Calculations on tetragonal Co2Si2Tm in I4/mmm with MACE-MPA-0 (machine-learned potential) yield an average volume per atom of 14.4 Å^3/atom.

Measurements on unstrained ZnS (10-layer polytype, P63mc) find a volume of 19.76 Å³/atom (diffraction). With PET-OMat-S (machine-learned potential), we obtain for 10H-zinc sulphide (uniaxially strained by +1.5% along [11-20]) an average volume per atom of 20.3 Å^3/atom.

With MACE-MPA-0 (machine-learned potential), we obtain for cubic CsF6MnRb in F-43m an average volume per atom of 19.7 Å^3/atom.

In the lab, RuTa (Pm-3m) shows a volume of 16.19 Å³/atom (diffraction). With PW91, we obtain for B2 RuTa in Pm-3m an average volume per atom of 16.0 Å^3/atom.

Calculations on orthorhombic ordered Hf0.25Ti0.75O2 in Cmmm (uniaxially strained by -1.5% along [010]) with DFT-PBE yield an average volume per atom of 11.0 Å^3/atom.

With MACE-MPA-0 (machine-learned potential), we obtain for tetragonal Al2LuO6Ti in P4/mmm (external pressure of 2.5 GPa) an average volume per atom of 9.7 Å^3/atom.

With DFT (LDA), we obtain for MgGe2SnO5 in P3m1 (remark: doubtful: it relaxed to a cell whose proportions differ from the given one's by over 8%) an average volume per atom of 13.6 Å^3/atom.

With SevenNet-0 (machine-learned potential), we obtain for MoSi2-type AlAu2 in I4/mmm (external pressure of 12 GPa) an average volume per atom of 15.7 Å^3/atom.

As measured, unstrained SiO2 (P3121) has a volume of 12.56 Å³/atom (diffraction). Calculations on orthorhombic silica in Pna21 (uniaxially strained by -0.8% along [001]) with MACE-MPA-0 (machine-learned potential) yield an average volume per atom of 15.6 Å^3/atom.

Calculations on rhombohedral BiSbSe3 in R3m (uniaxially strained by -1% along [11-20]) with MACE-MPA-0+D3(BJ) (machine-learned potential) yield an average volume per atom of 27.2 Å^3/atom.

Calculations on GeInGaS4 in I-4m2 with DFT-PBE yield an average volume per atom of 20.7 Å^3/atom.

With DFT-r2SCAN, we obtain for orthorhombic Al12NbTaTi2 in Pmmm (uniaxially strained by +1% along [100]) an average volume per atom of 15.7 Å^3/atom.

Calculations on rhombohedral ordered HgTe0.5S0.5 in R-3m with PET-OMat-S (machine-learned potential) yield an average volume per atom of 25.4 Å^3/atom.

Calculations on monoclinic GeO4Ti in P21/c with DFT-r2SCAN yield an average volume per atom of 9.9 Å^3/atom.

Calculations on monoclinic ordered Hf0.5Zr0.5O2 in Pc (external pressure of 8 GPa) with DFT-PBEsol yield an average volume per atom of 11.0 Å^3/atom.

Calculations on trigonal MoO9W2 in P-3m1 with DFT-PBEsol yield an average volume per atom of 13.7 Å^3/atom.